DFT results

CrAu2O2 (P-3m1), -0.5% biaxial strain in the (0001) plane by HSE (remark: doubtful) -> DOS near EF (about ±0.2 eV) 0.240 states/eV per atom
AlIn5P6 (Pmm2) by r²SCAN -> formation enthalpy -0.43 eV/atom
MgSbO2F (P2_1/m) by r2SCAN+rVV10 -> cell length a 4.684 Å, b 3.888 Å, cell length c 7.191 Å, crystallographic density Dx 5.000 g/cm^3, nearest-neighbor distance averaged over all atoms 1.963 Å, lattice angle β of the conventional cell 91.62 °
3R-InSe, -3% biaxial strain in the (0001) plane by rev-vdW-DF2 -> cell volume per atom 28.7 A^3/atom
Al2GaIrSc3Ge2 (Amm2) by rSCAN (remark: doubtful: it includes the strain energy of another functional's geometry) -> formation enthalpy -0.94 eV/atom
TaLi3O4 (I-42m) by r²SCAN -> formation enthalpy -2.64 eV/atom
KLi2Bi (R-3m) by HSE -> effective mass of electrons 0.13 m_e
LaPd4Zn (Cmmm), -4.5% biaxial strain in the (100) plane, other dimensions held by HSE (remark: without LO-TO splitting) -> highest phonon wavenumber at q = 0 (without LO–TO splitting) 299 cm^-1
Al3PSb2 (Imm2) by r2SCAN+D3(BJ) (remark: doubtful: it includes the strain energy of another functional's geometry) -> formation enthalpy -0.34 eV/atom
CsCl-type PdLi (Pm-3m), +3% biaxial strain in the (111) plane, other dimensions held by HSE (remark: without LO-TO splitting) -> highest phonon wavenumber at q = 0 (without LO–TO splitting) 354 cm^-1
Pb3Ge4S3Se4 (R3m) by BEEF-vdW -> computed direct gap Eg,dir 0.712 eV
InAl3As2Sb2 (Cm) by GGA-PBEsol -> effective mass of electrons 0.10 m_e
Ga3La2Ca (P4/mmm), +1.2% uniaxial strain along [001] by r²SCAN (remark: without LO-TO splitting) -> highest phonon wavenumber at q = 0 (without LO–TO splitting) 179 cm^-1
Ta2O5 (C2/m), -1% biaxial strain in the (100) plane by SevenNet-0 (machine-learned potential) (remark: doubtful: it relaxed to a cell whose proportions differ from the given one's by over 8%) -> strain-induced change in total energy 1.304 meV/atom, mean in-plane normal stress in the tension-positive convention -1.107 GPa
BaKSb (P6_3/mmc) by GGA-PBEsol -> arithmetic mean of the Voigt and Reuss shear moduli 13.94 GPa, Young's modulus (Voigt–Reuss–Hill average) 34.98 GPa, C11 50.61 GPa, C12 28.87 GPa, C13 8.74 GPa, C33 33.05 GPa
ZrSiO4 (F-43m) by LDA -> cell volume per atom 22.8 A^3/atom; vs experiment: ZrSiO4 (I41/amd): volume 10.90 Å³/atom (diffraction)
Pb2GeSe2Te (P3m1) by LDA (remark: without LO-TO splitting) -> highest phonon wavenumber at q = 0 (without LO–TO splitting) 170 cm^-1
RhPt2Zn (Cmmm), -3% biaxial strain in the (001) plane by HSE (remark: without LO-TO splitting) -> highest phonon wavenumber at q = 0 (without LO–TO splitting) 251 cm^-1
ZnCoFeV (F-43m) by GGA-PBEsol -> DOS near EF (about ±0.2 eV) 0.302 states/eV per atom, average Fermi velocity 1.955 10⁵ m/s, arithmetic mean of the Voigt and Reuss shear moduli 109.1 GPa, Young's modulus (Voigt–Reuss–Hill average) 283.4 GPa, C11 345.3 GPa, C12 180.4 GPa
Zr3CN2 (Cm) by TPSS -> DOS near EF (about ±0.2 eV) 0.550 states/eV per atom
half-Heusler ScPdSb (F-43m), +1.5% biaxial strain in the (001) plane, other dimensions held by r²SCAN -> nearest-neighbor distance averaged over all atoms 2.776 Å, minimum first-shell distance around Sc 2.776 Å, longest Sc–X distance (X = first-shell neighbor) 2.776 Å
Sn5S2Se2Te (R3m), -2.4% biaxial strain in the (10-10) plane by HSE03 (remark: doubtful: the cell's symmetry or starting geometry may have kept it from a lower structure) -> computed energy gap 0.00 eV
AlFeLa2O6 (I4/m) by HISS (remark: not the ground state) -> magnetic moment 0.50 μ_B/atom
LiRb3Cs2F6 (C2) by MS0 (remark: doubtful) -> reciprocal of the direction-averaged inverse hole effective mass 4.100 m_e